When ZnGeAs2 (I-42d) is measured, the band gap is 1.15 eV. At the HSEsol level, ZnGeAs2 in Aem2, no. 39 shows a computed band gap of 0.30 eV.

According to GAM, Al4Ga2AsSb5 in P3m1, no. 156 has an elastic constant C44 of 27.12 GPa, a Poisson's ratio (Hill average) of 0.224, a Vickers hardness (empirical estimate) of 4.508 GPa, a longitudinal speed of sound in a polycrystal of 4.413 km/s, a transverse speed of sound in a polycrystal of 2.631 km/s and an elastic Debye temperature of 279.4 K.

According to hybrid DFT (HSE06), intermetallic PdHg2Zn2 in R-3m, no. 166 (remark: doubtful: it includes the strain energy of another functional's geometry) has an energy of formation of -0.15 eV per atom.

At the DD-RSH-CAM+SOC level, YCuSnS3 (yttrium copper tin sulfide) in P21/m, no. 11 (+1.5% isotropic strain within the (001) plane) shows a computed band gap of 2.28 eV.

According to DFT (r2SCAN), Sc6CrIr5 in Immm has a density of states within about 0.4 eV of the Fermi level of 0.313 states/eV per atom, a spin polarisation near the Fermi level of 16.94 % and a largest spin moment on one atom of 3.598 μB.

At the DFT (r2SCAN) level, BiGaO3 (bismuth gallium oxide) in R-3c, no. 167 shows a mean electron mass of 0.43 electron masses.

In the lab, unstrained Co (phase not stated) shows a band gap of 0 eV (a metal, no gap). At the hybrid DFT (HSE06) level, Co in P4132, no. 213 (-1.5% isotropic strain within the (110) plane) shows a computed band gap of 0.00 eV.

According to optB88-vdW, C10H9IN2O in P-1 has a computed band gap of 2.96 eV.

According to mBJ+SOC, SnAt2 in P63mc, no. 186 has a hole mass (harmonic mean over directions) of 0.294 m_e.

According to hybrid DFT (HSE06), Cs3SO4H in P-43m (on the lattice of Cs3SO4F) has a computed band gap of 3.80 eV.

According to DFT (r2SCAN), MgZn4S3Se2 in R3m has a volume of 21.4 Å³ per atom.

According to hybrid DFT (HSE06), Au3SrBaGe4As in Pmm2, no. 25 has a volume of 22.4 Å³ per atom.

At the PBEsol+SOC level, intermetallic Co9ZnGa2 in P4/mmm, no. 123 (at 12 GPa) shows a net moment of 1.01 μB per atom.

According to hybrid DFT (HSE06), SnP2 (tin phosphide) in Pa-3, no. 205 has a density of states within about 0.4 eV of the Fermi level of 0.145 states/eV per atom.

At the SevenNet-l3i5 (machine-learned potential) level, intermetallic CrPt12Sn3 in P4/mmm, no. 123 shows an energy of formation of -0.36 eV per atom.

According to DFT (PBEsol), intermetallic PdAu2In2 in P-3m1, no. 164 has a density of states within about 0.2 eV of the Fermi level of 0.368 states/eV per atom.

According to PET-OMAD-S (machine-learned potential), Ti2BiSb3 (titanium bismuth antimonide) in Fmm2, no. 42 (+0.5% isotropic strain within the (001) plane) has a volume of 21.8 Å³ per atom.

Experiment gives NbTe4 (P4/mcc) a volume of 27.67 Å³/atom (diffraction). According to DFT (PBEsol), NbTe4 (niobium telluride) in P4/mcc, no. 124 has a volume of 28.7 Å³ per atom.

According to rigid-ion Morse (force field), SnSiGeO6 in P1 (+1.6% biaxial strain in the (010) plane) has a volume of 16.6 Å³ per atom.

According to DFT (r2SCAN), ZrMgNa2SeS3 in C2/m, no. 12 (C2/m chemical order, 50% hetero-pairs) has a hole mass (harmonic mean over directions) of 0.621 m_e and an energy relative to the Pm order of -5.109 meV/atom.

At the DFT (r2SCAN) level, SrMgSi (strontium magnesium silicide) in Pnma, no. 62 (-2% [100] uniaxial strain) (remark: doubtful: the gap is so narrow that the bands may be crossed or inverted) shows a computed smallest direct gap of 0.219 eV.

At the optB88-vdW level, Na2MgBr2Cl2 in I4/mmm shows a computed band gap of 3.76 eV.

According to CAM-B3LYP+SOC, KLuTe2 (potassium lutetium telluride) in P63/mmc, no. 194 has a computed band gap of 4.37 eV.

At the vdW-DF-cx level, Rb2LaYO4 (rubidium lanthanum yttrium oxide) in P2/m, no. 10 shows an energy of formation of -2.93 eV per atom.